Calculations on Cs2Pb2Cl3Br3 (Amm2) with SCAN yield a hole mass (harmonic mean over directions) of 0.284 m_e.

Calculations on the (001) surface of anatase HfO2 (I41/amd) (10.5 Å film) with DFT-PBEsol yield an electron affinity of 2.26 eV. In the lab, HfO2 (phase not stated) shows an electron affinity of 2.7 eV.

Calculations on Al incorporated on the Sn sublattice (Al_Sn) in chalcopyrite BeSnAs₂ (I4̄2d) (substituted fraction x = 1/8) with revPBE yield a substitution energy of -0.25 eV.

With PBE0@PBE, we obtain for a free-standing 2D crystal of MoSTe (Cm) (1 monolayer) (remark: doubtful) an electron affinity of 2.91 eV.

With DFT-PBE, we obtain for the (112̄0) facet of LaY (P6̄m2) (film thickness 8.9 Å) a work function of 2.89 eV.

With PBE+D3(BJ), we obtain for Te incorporated on the Br sublattice (Te_Br) in CuBrI (P4̄m2) (substituted fraction x = 1/8) a density of states within about 0.4 eV of the Fermi level of 0.912 states/eV per atom.

Calculations on the (0001) facet of geikielite (magnesium titanate) (R3̄) (film thickness 9.2 Å) with DFT (LDA) yield an ionization potential of 6.04 eV.

Calculations on the (0 0 1) facet of Co₄Cu (Immm) (film thickness 18.2 Å) with DFT (r2SCAN) yield a net magnetic moment of 1.45 μB per atom.

With PW91, we obtain for the (112̄0) facet of alpha-NaFeO2-type SrHfN₂ (film thickness 6.6 Å) a computed smallest direct gap of 1.149 eV.

With WC, we obtain for rock salt lead telluride (Fm3̄m) a volume of 33.3 Å³ per atom. As measured, it has a volume of 33.73 Å³/atom (diffraction).

Calculations on Si substituting for Ga in Ru3Ga (P63/mmc) (1 in 6) with DFT-PBE yield a lattice constant a of 5.449 Å, a lattice constant c of 4.338 Å, a mean distance from the doped site to its 12 nearest neighbours of 2.659 Å and a change in volume per atom of -0.632 %.

With DFT-PBEsol, we obtain for Sn₃Ag₄In₅ (Cm) a formation energy of -0.05 eV per atom.

With PBE+D3(BJ), we obtain for a sheet of TiSnS4 (C2/m) (3 layers) (remark: doubtful) a density of states within about 0.2 eV of the Fermi level of 0.150 states/eV per atom.

Calculations on the (0 0 1) facet of MnP-type nickel monosilicide (Pnma) (film thickness 14.0 Å) with DFT-PBEsol (remark: doubtful: it includes the strain energy of another functional's geometry) yield a surface energy of 2.10 J/m².

Calculations on FeRu₃ (P6₃/mmc) with PET-OMat-S (machine-learned potential) yield a bulk modulus of 263 GPa.

Calculations on Al₃B₂P₅ (Cm) with DFT-PBE yield a lattice constant a of 6.222 Å, a lattice constant b of 18.47 Å and a lattice constant c of 3.578 Å.

Calculations on the (001) surface of TaNb2CN2 (Immm) (4.7 Å film) with DFT-PBEsol yield a surface energy of 2.09 J/m².

Calculations on the (112̄0) facet of Pb₂SnSe₃ (P3̄m1) (film thickness 10.7 Å) with DFT (LDA) (remark: doubtful) yield a work function of 4.52 eV.

Calculations on NbIrSi (Pnma) with PET-OMat-S (machine-learned potential) yield a volume of 15.1 Å³ per atom. In the lab, it shows a volume of 14.76 Å³/atom (diffraction).

With DFT-PBEsol, we obtain for a neutral O-site vacancy (V_O) in cupric oxide (P4₂/mmc) (supercell size: 32 atoms, chemical potential limit: O-rich) a formation energy of 2.07 eV.

With DFT-PBEsol, we obtain for InGaAlN3 (Cm) a transverse speed of sound in a polycrystal of 3.925 km/s and an elastic Debye temperature of 564.8 K.

Calculations on the (1 1 0) facet of ordered Sc₀.₅In₀.₅N (P4/mmm) (film thickness 11.5 Å) with r2SCAN+SOC yield an ionization potential of 3.93 eV.

With PET-MAD-S 1.6 (machine-learned potential), we obtain for Ta incorporated on the Nb sublattice (Ta_Nb) in Ti₂Nb₂CN₃ (I4/mmm) (substituted fraction x = 1/8) a substitution energy of -0.05 eV.

With r2SCANh, we obtain for the (1 0 0) facet of MnCoF₄ (Cmmm) (film thickness 10.1 Å) (remark: not the ground state) a net magnetic moment of 1.33 μB per atom.

Calculations on the (0 1 0) facet of ordered Sn₀.₅Ge₀.₅N (Ima2) (film thickness 7.7 Å) with DFT-PBEsol yield an ionization potential of 4.74 eV.

With HSE06@PBE, we obtain for the (1 1 0) facet of zinc blende ZnSe (film thickness 12.0 Å) an ionization potential of 6.34 eV. In experiments on the (110) surface of ZnSe (F-43m), the ionisation energy is 6.82 eV ((110) face).

Calculations on the (101̄0) facet of Mg₃Zn₂CdTe₆ (P31m) (film thickness 6.7 Å) with DFT (r2SCAN) yield an electron affinity of 3.15 eV.

Calculations on the (0 1 0) facet of Al₆As₄SbP (Cm) (film thickness 12.3 Å) with PBEsol+D3(BJ) yield an electron affinity of 4.39 eV.

Calculations on the (1 0 0) facet of TiMo (Cmmm) (film thickness 9.4 Å) with DFT-PBEsol yield a mean distance to the nearest neighbour of 2.585 Å, a distance between the film's outermost nuclei of 7.715 Å and a shortest distance between two atoms of 2.539 Å.

With PET-OMAD-S (machine-learned potential), we obtain for Sc3In2N5 (C2/m) a lowest optical phonon at the zone centre (negative if imaginary) of 116.2 cm⁻¹.

With PET-OMAD-S (machine-learned potential), we obtain for a sheet of MoW2S3Te3 a formation energy of -0.45 eV per atom.

With DFT-PBEsol, we obtain for I incorporated on the Se sublattice (I_Se) (site 1 of 3) in PbPSe₃ (P2₁/c) (substituted fraction x = 1/24) a lattice constant a of 6.985 Å, a lattice constant b of 7.645 Å, a lattice constant c of 11.77 Å, a mean distance from the doped site to its nearest neighbour of 2.859 Å and a change in volume per atom of 1.588 %.